Calculated properties

Zn₂SnSiO₆ [R3], (0001) biaxial strain, ε∥ = +2.4%, ε⊥ = 0 by HSE06@PBE -> calculated band gap 3.72 eV
Si5Ge3 [P-43m], -2.25% uniaxial strain along [110] by GW (G₀W₀@PBEsol) -> calculated band gap 0.63 eV
cubic diamond (C) by GFN1-xTB (tight binding) -> bulk modulus 530 GPa; vs lab value: bulk modulus = 443 GPa (diamond, polycrystal, CVD diamond)
Cd₃SSeTe [Cm], ordering with Cm symmetry, 57% of pairs unlike by PBE+D3(BJ) -> configurational energy relative to the ordered Cm structure containing 71% unlike pairs 1.805 meV atom⁻¹
LiLaVAs2 [Pmmm], no spin by WC -> mean density of states in a window of roughly ±0.4 eV centred on EF 0.910 states/eV per atom
Li₂NiW₂O₈ [P1̄] by PBEsol -> unit-cell edge length a 4.884 Å, cell length b 5.546 Å, lattice parameter c 5.796 Å, mass density 7.158 g cm⁻³, avg. NN distance rNN 1.876 Å, minimum first-shell coordination distance d_min of Ni 1.995 Å; vs lab value: a = 4.904, b = 5.597, c = 5.836 Å (triclinic, 300 K, powder XRD refinement, on the paper's own axes)
GaSb by PBEsol (remark: doubtful) -> mass density 5.562 g cm⁻³; vs lab value: density = 5.6137 g/cm³ (single crystal, 298 K)
MnPbO3 [R3m], on the lattice of MnSnO3 by r2SCAN -> total magnetic moment per atom 0.60 μB/atom